Simulation summary

G0W0 from HSE06 run on In(OH)3 in R-3, on the r2SCAN structure finished: calculated VBM–CBM gap = 6.13 eV; vs expt.: In(OH)3 (cubic, Im-3): band gap = 4.99 eV (powder, UV-vis diffuse reflectance)
DFT-HSE06 run on cubic ZnTe, structure from r2SCAN with the rVV10 vdW correction finished: calculated VBM–CBM gap = 2.29 eV; vs expt.: band gap = 2.26 eV (cubic, 300 K)
DFT-r2SCAN run on Ga4SnS7 in Pc finished: lattice parameter a = 7.314 Å, c-axis length = 12.517 Å, beta = 106.35 degrees; vs expt.: a = 7.269, b = 6.361, c = 12.408 Å (293 K, X-ray diffraction, on the paper's own axes)
RPBE run on B20 FeGe in No. 198 finished: calculated VBM–CBM gap = 0.00 eV; vs expt.: band gap = 0 eV (a metal, no gap)
rev-vdW-DF2 run on rock-salt KBr in No. 225 (remark: without LO-TO splitting) finished: ω_max(Γ) = 119 cm⁻¹; vs expt.: KBr (Fm-3m): highest zone-centre phonon = 115 cm⁻¹ (film, far-infrared transmission)
DFT (LDA) run on WOCl4 in No. 79 finished: cell volume per atom = 21.2 Å3/atom; vs expt.: volume = 23.94 Å³/atom (diffraction)
DFT-PBEsol run on NdAlGe in No. 109 finished: cell volume per atom = 21.6 Å3/atom
AM05 run on α-V2O5 finished: cell volume per atom = 14.2 Å3/atom; vs expt.: volume = 12.65 Å³/atom (diffraction)
DFT-PBE run on gadolinium orthoferrite (GdFeO3) (remark: the highest of several in any direction) finished: ν_LO(Γ) = 528 cm⁻¹
DFT-r2SCAN run on rock-salt MnO in Fm-3m finished: ΔE_f = -1.87 eV per atom; vs expt.: formation enthalpy = -92 kcal/mol, or -1.99 eV/atom (manganosite, 298 K)
r2SCAN+D3 run on Mn3B4 in No. 71 finished: ΔE_f = -0.42 eV per atom; vs expt.: formation enthalpy = -236.4 kJ/mol (orthorhombic, 298 K)
PBE+D3 run on half-Heusler GdPdBi finished: single-crystal elastic constant C33 = 137 GPa, single-crystal elastic constant C44 = 38.9 GPa, single-crystal elastic constant C66 = 38.9 GPa
RPA run on NbPt3 in No. 11, geometry optimized with r2SCAN finished: cohesive energy = 6.65 eV per atom
rev-vdW-DF2, Reuss's bound, as under hydrostatic pressure run on titanite-type CaSi2O5 finished: K_0 = 162 GPa; vs expt.: bulk modulus = 178.2 GPa (titanite structure, A2/a, isothermal, high-pressure phase, K' fixed at 4, high-pressure X-ray diffraction)
PBE0 run on CdI2-type FeI2 (remark: in its own antiferromagnetic order) finished: net magnetic moment μ = 0.00 μB/atom
PET-MAD, harmonic, on a structure that the potential relaxed and DFT didn't run on K2SO4 in Pnma (remark: without LO-TO splitting) finished: ω_max(Γ) = 1143 cm⁻¹; vs expt.: highest zone-centre phonon = 1146 cm⁻¹ (powder, Raman)
r2SCAN, corrected for spin-orbit coupling run on berthierite (FeSb2S4) finished: ΔE_f = -0.34 eV per atom; vs expt.: formation enthalpy = -256.2 kJ/mol (298.15 K, critical compilation of equilibrium and calorimetric data)
DFT-HSE06 run on MgTe2O5 in Pbcn finished: lattice parameter a = 7.309 Å, lattice constant b = 10.734 Å, c-axis length = 5.970 Å; vs expt.: a = 7.239, b = 10.658, c = 5.988 Å (295 K, diffraction, on the paper's own axes)
DFT-r2SCAN run on iron pyrite (FeS2) finished: K_0 = 155 GPa; vs expt.: bulk modulus = 147.4 GPa (pyrite, isotropic polycrystalline average)
DFT (LDA) run on Mg2Pb in No. 225 finished: polycrystalline shear modulus G = 27.7 GPa, aggregate Young's modulus = 68.1 GPa, Poisson's ratio (polycrystalline average) = 0.232, single-crystal elastic constant C11 = 73.2 GPa, single-crystal elastic constant C12 = 26.9 GPa, single-crystal elastic constant C13 = 26.9 GPa; vs expt.: shear modulus = 28.4 GPa (Voigt average from measured stiffnesses), Young's modulus = 68.2 GPa, Poisson's ratio = 0.21, C11 = 71.7 GPa, C12 = 22.1 GPa
DFT-PBEsol run on TbMnO3 in Pnma (remark: the highest of several in any direction) finished: ν_LO(Γ) = 675 cm⁻¹
HSE06+D3 run on CsCl-type HfRu finished: ΔE_f = -1.04 eV per atom; vs expt.: formation enthalpy = -183.6 kJ/mol, or -0.9514 eV/atom (calorimetry)
vdW-DF3-opt2 run on fcc Ir in No. 225 finished: single-crystal elastic constant C33 = 610 GPa, single-crystal elastic constant C44 = 267 GPa, single-crystal elastic constant C66 = 267 GPa; vs expt.: C44 = 270 GPa (0 K)
B3LYP run on CaSnO3 in No. 62 finished: calculated smallest direct gap = 4.31 eV
r2SCAN0 run on celestine (SrSO4) finished: high-frequency dielectric constant = 2.55
PET-OMat, Reuss's bound at 300 K, on a structure that the potential relaxed and DFT didn't run on zinc-blende BeTe finished: K_0 = 53 GPa; vs expt.: bulk modulus = 66.8 GPa
PET-OMATPES (a learned potential that was trained on r2SCAN), at its own relaxed structure and not DFT's run on InCl3 in C2/m finished: ΔE_f = -1.39 eV per atom; vs expt.: formation enthalpy = -537 kJ/mol (298 K)
rVV10 run on zinc-blende AlN finished: calculated VBM–CBM gap = 3.44 eV; vs expt.: band gap = 5.4 eV (zincblende, indirect)
revPBE run on C49 ZrSi2 finished: single-crystal elastic constant C33 = 269 GPa, single-crystal elastic constant C44 = 101 GPa, single-crystal elastic constant C66 = 104 GPa
AM05 run on orthorhombic PdSe2 in No. 61 finished: ΔE_f = -0.28 eV per atom
DFT-r2SCAN run on BaSn5 in No. 191 finished: cell volume per atom = 30.5 Å3/atom
r2SCAN with independent particles and G0W0's gap, at 589 nm run on zinc-blende ZnSe in F-43m, on the r2SCAN structure finished: n = 2.54, birefringence magnitude = 0.000; vs expt.: refractive index = 2.42 (infrared)